Computed values

At the DFT (r2SCAN) level, orthorhombic VTi₂HfO₈ (space group Pmmm) (sheared by +5.4% between the [010] and [001] axes) shows a magnetic moment of 0.08 μB per atom.
According to DFT (LDA), hexagonal Fe₃Zr₂Ge (space group P6₃/mmc) ((0001)-plane biaxial strain: -2.4%) has a magnetic moment of 0.59 μB per atom.
At the DFT-PBE level, cubic ZrV (space group Pm3̄m) (+2.4% axial strain in the [001] direction) shows a magnetic moment of 0.00 μB per atom.
According to DFT-PBE, rhombohedral ZnCoO₂ (space group R3̄m) (initial space group C2/m) has a magnetic moment of 0.75 μB per atom.
At the DFT-PBE level, FePtNi3 (space group I4mm) (+2% biaxial strain in the (001) plane, other dimensions held) shows a magnetic moment of 0.99 μB per atom.
According to DFT-PBE, Fe7Co3Pd3Ni (space group P4mm) has a magnetic moment of 1.89 μB per atom.
At the PBE+D3(BJ) level, trigonal SnVS₄ (space group P3m1) ((0001)-plane biaxial strain: -0.75%) shows a magnetic moment of 0.17 μB per atom.
At the DFT-PBE level, hexagonal Pb₉Ni₂K (space group P6/mmm) shows a magnetic moment of 0.00 μB per atom.
At the PW91 level, gamma′-Fe₄N (moments aligned ferromagnetically) shows a magnetic moment of 1.94 μB per atom. When Fe4N (cubic, Pm-3m) is measured, the saturation moment per atom is 1.78 μB (low temperature).
At the DFT (r2SCAN) level, CoCu3 (space group P4/mmm) shows a magnetic moment of 0.45 μB per atom.
According to DFT-PBEsol, HgCr2S4 (space group Fd-3m) (-2% uniaxial strain along [110]) (remark: doubtful: the k-mesh, or the interpolation on it, may be too coarse) has a magnetic moment of 0.85 μB per atom. Experiment gives unstrained HgCr2S4 (Fd-3m) a saturation moment per atom of 0.8571 μB (2 K, SQUID magnetometry).
According to DFT-PBE, tetragonal Ni₅Mg₂B₂Ge (space group P4/mbm) has a magnetic moment of 0.00 μB per atom.
According to PBE+D3(BJ), trigonal VMo₂WS₈ (space group P3m1) ((0001)-plane biaxial strain: -1.5%) has a magnetic moment of 0.06 μB per atom.
According to DFT-PBEsol, beta-MnO₂ (space group P4₂/mnm) ((001)-plane biaxial strain: -1.2%) has a magnetic moment of 0.00 μB per atom.
At the rev-vdW-DF2 level, tetragonal CoFe₃Te₄ (space group P4̄m2) ((001)-plane biaxial strain: -1.5%) shows a magnetic moment of 0.61 μB per atom.
According to DFT-PBEsol, cubic VSrO₃ ((111)-plane biaxial strain: +1%) has a magnetic moment of 0.00 μB per atom.
At the PBE+U level, spinel Ti₂MnO₄ shows a magnetic moment of 0.47 μB per atom.
According to DFT-PBEsol, Fe7Co4Ni3 (space group P4mm) has a magnetic moment of 1.98 μB per atom.
According to BLYP, hexagonal CrHI (space group P6₃/mmc) has a magnetic moment of 1.33 μB per atom.
According to vdW-DF2, PtNiCu (space group P3m1) has a magnetic moment of 0.21 μB per atom.
At the DFT-PBE level, trigonal Co₈RhIr (space group P3m1) ((0001)-plane biaxial strain: +1.5%) shows a magnetic moment of 1.42 μB per atom.
According to revTPSS, tetragonal NbFeBa₂O₆ (space group P4/mmm) (+3% equibiaxial strain in (001), other strain components zero) (remark: not the ground state) has a magnetic moment of 0.45 μB per atom.
At the DFT (LDA) level, trigonal SnVSSe₃ (space group P3m1) shows a magnetic moment of 0.18 μB per atom.
According to PBE+U, trigonal Cr₃YLiO₈ (space group P3m1) has a magnetic moment of 0.46 μB per atom.